DFT results

formula, symmetry, system, experiment, theory, result
Pt7Al, "Fm-3m, No. 225", on the lattice of Hg7Al, -, r2SCAN, avg. NN distance rNN 3.274 Å; average Pt-site bond length (12 nearest neighbors) 3.274 Å
ordered Ga0.25Al0.75As0.25Sb0.75, "P3m1, No. 156", -, -, PET-OMat-S (machine-learned potential), atomic volume 28.7 Å^3/atom
K2ScRuO6, "Fm-3m, No. 225", -, -, MACE-MPA-0 (machine-learned potential), polycrystalline P-wave velocity 7.199 km s⁻¹; vt (polycrystal) 4.006 km s⁻¹; Debye temperature ΘD from the average sound velocity 563.2 K
TiNiSi2, "Pmn2_1, No. 31", -, -, HSE06, formation enthalpy -0.58 eV per atom
Nb5Ag2, "I4/mmm, No. 139", +1.2% biaxial strain in the (110) plane, -, PET-OMat-S (machine-learned potential), atomic volume 18.4 Å^3/atom
CsAuBr2, "P4/nmm, No. 129", -, -, PBEsol+D3(BJ), formation enthalpy -1.15 eV per atom
Ir5Ag, "P4/mmm, No. 123", -, -, r2SCAN, bulk elastic modulus 284 GPa
C12H4Cl4S4, "P2_1/c, No. 14", at 1 GPa, "C12H4Cl4S4 (P21/c) at ambient pressure: volume 14.94 Å³/atom (123 K, diffraction)", HSE06+D3(BJ), atomic volume 13.7 Å^3/atom
BaCu2O2, "I4_1/amd, No. 141", +3% biaxial strain in the (110) plane, -, LDA, E_strain 10.63 meV atom⁻¹; average in-plane stress (tensile positive) 3.605 GPa
beta-KrF2, -, at 3 GPa, -, rev-vdW-DF2, electron effective mass 0.87 m_e
ordered LiMg0.5Cd0.5Sb, "P-4m2, No. 115", on the lattice of Li2MgCdBi2, -, r2SCAN, calculated min. direct gap 1.108 eV
Ag5Al4, "I4/mmm, No. 139", -, -, SCAN+rVV10, calculated band gap 0.00 eV
Cd3Mg3Se2Te4, "Cm, No. 8", -, -, r2SCAN, calculated band gap 1.81 eV
ordered Hf0.5Zr0.5Ta2MoC3, "Pm, No. 6", "+1.5% biaxial strain in the (010) plane, other dimensions held", -, HSE06, DOS near EF (about ±0.4 eV) 0.178 states/eV per atom; E_strain 11.74 meV atom⁻¹; average in-plane stress (tensile positive) 9.872 GPa
FeCo2Ni2Pt, "Amm2, No. 38", Amm2 order with 57% unlike pairs, -, OFR2, DOS near EF (about ±0.4 eV) 0.931 states/eV per atom; spin polarisation in the vicinity of the Fermi level -57.05 %; maximum local spin moment 2.870 μ_B
C6ClI2N3O6, "C2, No. 5", -, -, rVV10, Cl-site bond distance averaged over the first neighbor shell 1.721 Å